DFT results

SrZn11 [I41/amd] by r2SCAN+rVV10 -> cell volume per atom 15.7 Å3/atom [experimental value: volume = 16.61 Å³/atom (298 K, diffraction)]
Nb4Te3Br5 [P1] by r2SCAN+D4 -> bulk modulus K 28 GPa
Cu3S2 (copper sulfide) [R-3m] by DFT-PBEsol -> ΔHf -0.18 eV/atom
Sc4W4C7 [R3m] by DFT-r2SCAN -> cell volume per atom 11.8 Å3/atom
LaPO4 [P21/c], (010) surface by HSE06, with the vacuum from r2SCAN -> ionisation energy (IE) of the most stable crystal face calculated with HSE06 8.15 eV, EA (HSE06) 0.67 eV
Al1 Bi1 Mn2 O8 Pb1(31-1) surface [Cm] by r2SCAN+U+rVV10 (remark: may be polar) -> surface energy γ 1.02 J/m²
LiTl5Ag4S10 (lithium thallium silver sulfide) [I-4] by DFT-HSE06 -> calculated electronic band gap 0.73 eV
BaSrGaSbO6 [F-43m] by r2SCAN+rVV10 -> bulk modulus K 170 GPa
Zn4Ta2O9 (zinc tantalum oxide) [P-3c1] by DFT-HSE06 -> calculated minimum direct energy gap 4.87 eV
As1 S1 Sc2 [P6_3/mmc] by DFT-PBEsol -> cell volume per atom 18.7 Å3/atom
NaNbN2 (sodium niobium nitride) [I-42d] by DFT-r2SCAN -> net spin moment 0.00 Bohr magnetons per atom
ordered Ga0.5Al0.5F3(11-20) surface [R-3] by DFT-r2SCAN -> surface energy γ 0.98 J/m²
Ca1 O3 Si1 [Cmcm], ion: H, by: interstitial, directions: 1 by a search for hops corrected in HSE06 (with a learned potential, which alone relaxed some or all structures) -> hydrogen interstitial migration energy along the most favorable pathway (HSE06) 0.15 eV
O4 S1 Sr1(114) surface [I4_1/a] by DFT-r2SCAN -> surface energy γ 0.60 J/m²
TiO(SO4)·H2O [P-1] by DFT-r2SCAN -> ΔHf -1.86 eV/atom
ReAuAlSi (rhenium gold aluminum silicide) [P4/nmm] by DFT-r2SCAN -> ΔHf -0.44 eV/atom
intermetallic Rb2Sr2Ca5 [P-3m1] by r2SCAN+rVV10 -> calculated electronic band gap 0.00 eV
Ca4 Cd5 F1 H1 O9 [P-3m1] by HSE06+D3 -> cell volume per atom 12.5 Å3/atom
intermetallic Cu3Sn [Pm-3m] by DFT-r2SCAN -> net spin moment 0.00 Bohr magnetons per atom
CaGe2S5 [Cmce], (100) surface by DFT-r2SCAN -> surface energy γ 0.18 J/m²
La2Pt4In3 [Cmce] by DFT-r2SCAN -> density 12.01 g/cm^3, energy relative to competing phases 31 meV per atom, atomisation energy per atom 5.14 eV/atom, electronic DOS g(EF) 0.50 per eV per atom
V5MnBeSi (vanadium manganese beryllium silicide) [Pmm2] by DFT-r2SCAN -> net spin moment 0.00 Bohr magnetons per atom
In2Ru2O7 (indium ruthenium oxide) [Fd-3m], (110) facet by HSE06, as a correction to r2SCAN+rVV10 (remark: a learned potential puts a cut that couldn't be used 0.33 J/m² lower; the crystal distorts in a learned potential) -> HSE06 depth of the valence band maximum below the vacuum level 6.15 eV, EA (HSE06, most stable surface) 4.57 eV
ScWB2 (scandium tungsten boride) [Cmcm], single silver impurity atom by DFT-r2SCAN -> ΔH_sol(Ag) 1.65 eV, silver solution energy E_sol at saturation 1.86 eV, lattice volume change per dissolved silver atom 2.3 Å^3